Simulation summary

revPBE run on Y2Fe14B (P42/mnm) finished: site-resolved spin magnetic moment of Y = 0.26 Bohr magnetons, site-resolved spin magnetic moment of Fe = 2.78 Bohr magnetons, site-resolved spin magnetic moment of B = 0.17 Bohr magnetons [experiment: ordered moment = 2.32 μB (for Fe, average over Fe sites, neutron diffraction)]
DFT (r2SCAN) run on YFe3 (R-3m) finished: site-resolved spin magnetic moment of Y = 0.53 Bohr magnetons, site-resolved spin magnetic moment of Fe = 2.69 Bohr magnetons [experiment: ordered moment = 1.77 μB (polycrystal, for Fe, 2 K, mean over Fe sites)]